According to r2SCAN, a scandium-on-titanium substitution ($\mathrm{Sc_{Ti}}$) (next to 3 In, 8 Pd and 3 Ti) in InPd$_3$Ti$_2$ (P$\bar{3}$m1, no. 164) (1 in 12) has a N(E) within ~0.4 eV of E$_F$ of 0.826 states/eV per atom.
At the PBEsol level, Ag$_2$AuPt (R$\bar{3}$m, no. 166) (remark: without LO-TO splitting) shows an ω$_{max}$(Γ) of 181 cm^-1.
At the HSE06 level, Cl$_5$CoTl$_3$ (I4/mcm, no. 140) shows a computed largest gap near E$_F$ of 3.623 eV, a computed energy gap between occupied and unoccupied states of 3.623 eV and a highest spin magnetic moment among all atomic sites of 2.635 μ_B.
At the HSE06 level, a (11$\bar{2}$0)-oriented surface of F$_6$InMoZn (P312, no. 149) (5.5 Å film) shows a computed electronic band gap of 3.21 eV.
According to HSE06, the (101) surface of Hf2MnB2 (P4/mbm) (5.8 Å film) has a net magnetic moment μ of 0.53 μB per atom.
According to r2SCAN, an indium-on-silicon substitution ($\mathrm{In_{Si}}$) (next to 3 C) in CGe$_2$Si (Pm, no. 6) (1 in 6) has an energy of substitution of 0.40 eV.
At the rVV10 level, PdSeO3 (C2/m) (remark: doubtful: differences from other cells or methods may come from unequal k-meshes, smearings or other settings) shows a hole conductivity effective mass (directional harmonic mean) of 2.740 mₑ.
At the WC level, an iridium-on-copper substitution ($\mathrm{Ir_{Cu}}$) in hexagonal delafossite CuO$_2$Y (25% Ir) (remark: doubtful: the moment doesn't fit the electron count, so bands are partly filled on this k-mesh) shows a total spin magnetic moment of the cell of 1.156 μ_B and a highest spin magnetic moment among all atomic sites of 0.933 μ_B.
According to r²SCAN+D4+SOC, the (010) surface of La6NSe3S2 (C2/m) (18.4 Å film) (remark: doubtful: it includes the strain energy of another functional's geometry) has a surface energy per unit area of 1.04 J/m^2.
At the r2SCAN level, a neutral H interstitial in ScV2AlO6 (R3) (40-atom cell, from the pure elements) (remark: doubtful: the cells may differ in a second way, such as a distortion that only some of them made, so their differences needn't come from the stated change) shows a formation energy of 0.61 eV.
According to HISS, a (10$\bar{1}$0)-oriented surface of NiAs-type baria (13.0 Å film) has a computed electronic band gap of 2.21 eV. When bulk BaO (cubic, Fm-3m) is measured, the band gap is 3.8 eV (300 K).
According to mBEEF, a (100)-oriented surface of AsIn$_2$Sb (P4/nmm, no. 129) (8.5 Å film) has a WF of 4.71 eV.
According to HSE06, CrNi$_3$Pt (C2/m, no. 12) has a N(E) within ~0.2 eV of E$_F$ of 0.815 states/eV per atom.
At the HSE06 level, a sheet of Sn2PtS4Se2 shows a computed largest gap near E$_F$ of 1.956 eV and a computed energy gap between occupied and unoccupied states of 1.956 eV.
According to MACE-MPA-0+D3(BJ) (machine-learned potential), zinc indium selenide (Cm, no. 8) has a V/N of 26.7 Å³ per atom. In experiments on ZnIn2Se4 (I-4), the volume is 26.60 Å³/atom (diffraction).
According to rVV10, a sheet of F$_8$MgSb$_2$ (C2/m, no. 12) (2 layers) has an E$_{vac}$ − E$_{VBM}$ of 7.06 eV.
According to r2SCAN, Sn substituting for P in HfP2S6 (Fdd2) (1 in 8) has a cell parameter a of 8.107 Å, a lattice constant b of 11.73 Å, a cell length c of 21.87 Å, an average distance from the impurity site to the 4 nearest atoms of 2.430 Å and a change in cell volume per atom of 3.990 %.
According to TASK, an indium-on-tin substitution ($\mathrm{In_{Sn}}$) in dicalcium stannate (Imma, no. 74) (1 in 4) (remark: doubtful: the moment doesn't fit the electron count, so bands are partly filled on this k-mesh) has a total spin magnetic moment of the cell of 0.889 μ_B and a highest spin magnetic moment among all atomic sites of 0.155 μ_B.
According to HSE06, a neutral tellurium-on-beryllium antisite ($\mathrm{Te_{Be}}$) in Be$_2$STe$_3$Zn$_2$ (P$\bar{4}$m2, no. 115) (32-atom cell, from the pure elements) (remark: doubtful: it includes the strain energy of another functional's geometry) has a formation energy of 3.45 eV.
At the r²SCAN+D3(BJ)-ATM level, Au$_2$Sn$_3$ (R$\bar{3}$c, no. 167) shows a N(E) within ~0.4 eV of E$_F$ of 0.407 states/eV per atom.
At the PBEsol level, an iron-on-iridium substitution ($\mathrm{Fe_{Ir}}$) (5-fold site) in Ge$_7$Ir$_5$ (I4mm, no. 107) (1 in 15) shows an energy of substitution of 0.50 eV.
At the PBEsol level, a (10$\bar{1}$1)-oriented surface of Al$_2$Au$_3$ (R$\bar{3}$m, no. 166) (10.5 Å film) shows a surface energy per unit area of 1.11 J/m^2.
According to HSE06, Zn5In2S8 (I-4m2) has a computed largest gap near E$_F$ of 2.600 eV and a computed energy gap between occupied and unoccupied states of 2.600 eV. Measurements on Zn5In2S8 (hexagonal) find a band gap of 2.84 eV.
According to LDA, a neutral zinc vacancy ($\mathrm{V_{Zn}}$) in Zn$_3$Zr (Pm$\bar{3}$m, no. 221) (32-atom cell) has a N(E) within ~0.4 eV of E$_F$ of 0.621 states/eV per atom.